Simulation summary

Formula, Symmetry, System, Theory, Remark, Atomic volume [A^3/atom], observed
Li3N (lithium nitride), "P6/mmm, #191", -, r²SCAN, -, 11, volume = 11.36 Å³/atom (diffraction)
Sc6Bi2SbTe3, C2/m, -1.5% biaxial strain in the (001) plane, r²SCAN, -, 26, -
Al3IrO, R-3c, -, GGA-PBEsol, -, 13, -
KIF, "I4/mmm, #139", -, WC, -, 27, -
Ga2Au3Sr, "P6/mmm, #191", -, rMS-RPBEl, -, 21, -
NpNa5O6, "C2/m, #12", +0.75% biaxial strain in the (100) plane, r²SCAN, -, 13, "unstrained NpNa5O6 (C2/m): volume = 13.07 Å³/atom (298 K, diffraction)"
V2Ti2CN3, "Cmmm, #65", +2.4% uniaxial strain along [001], r²SCAN, -, 9, -
Mg3Cd2S3Se2, "Imm2, #44", +0.8% biaxial strain in the (010) plane, GGA-PBEsol, -, 25, -
C4H5N3O2, "P1, #1", -, HSE06+D3, -, 10, "volume = 9.69 Å³/atom (105 K, diffraction)"
Rh, Cmcm, -, r²SCAN, -, 14, Rh (Fm-3m): volume = 13.75 Å³/atom (diffraction)
C8H9IN2O3, P-1, -, HSE06+D3, -, 11, -
PtPdSb4, Imma, -, PET-MAD-S 1.6 (machine-learned potential), doubtful: it relaxed to a cell whose proportions differ from the given one's by over 8%, 24, -
Sn2ZnMgSb4, "I-4, #82", -, HISS, -, 33, -
Mg2STe, Pmc21, -, HSE, -, 28, -
GaPt6Pd2, "Imm2, #44", -, GGA-PBEsol, -, 15, -
Pb2CuBa, "Cmcm, #63", -, HSE, -, 30, -
C4N5Se3, "P-1, #2", +2% biaxial strain in the (001) plane, r2SCAN+D3(BJ), -, 15, -
CAuClSe, Cmcm, -, SevenNet-0+D3(BJ) (machine-learned potential), doubtful: it relaxed to a cell whose proportions differ from the given one's by over 8%, 32, -
C5H5NTe3, "P-1, #2", at 1.5 GPa, r2SCAN+D3(BJ), -, 13, -
MnFe2Al3, Cmmm, at 6 GPa, GGA-PBEsol, -, 11, -
Co6TiTa, "Pmm2, #25", -1% biaxial strain in the (001) plane, GGA-PBEsol, -, 11, -
GaAg2Ca3, "P4/mmm, #123", +2% biaxial strain in the (100) plane, HSE, -, 27, -
Li14P2N6O3, "P-3, #147", -2.4% biaxial strain in the (0001) plane, PET-OMat-S (machine-learned potential), -, 9, -
COS (carbonyl sulfide), "R3m, #160", -, rVV10, -, 20, -
thortveitite-type scandium pyrogermanate, -, at 6 GPa, HSE, -, 12, -
RuNi2Al3, P-3m1, -0.75% biaxial strain in the (11-20) plane, MACE-MPA-0 (machine-learned potential), -, 13, -
GeBi2Se2Te2, "R-3m, #166", at 4 GPa, MS-B86bl, -, 26, -
TaLuSe4, "P2/c, #13", -, MACE-MPA-0 (machine-learned potential), -, 24, -
Al6CuAgCo2, "P3m1, #156", at 12 GPa, AM05, -, 13, -
C22F14 (perfluoropentacene), "P21/c, #14", -2% biaxial strain in the (010) plane, PET-MAD-S 1.6+D3(BJ) (machine-learned potential), -, 11, "unstrained C22F14 (P21/c): volume = 11.07 Å³/atom (173 K, diffraction)"
Hg2Ge2As3P, "C2, #5", -, GGA-PBEsol, -, 24, -
C10H12N2, P21/c, at 1.5 GPa, PET-OMat-S+D3(BJ) (machine-learned potential), -, 8, "C10H12N2 (P21/c) at ambient pressure: volume = 9.28 Å³/atom (298 K, diffraction)"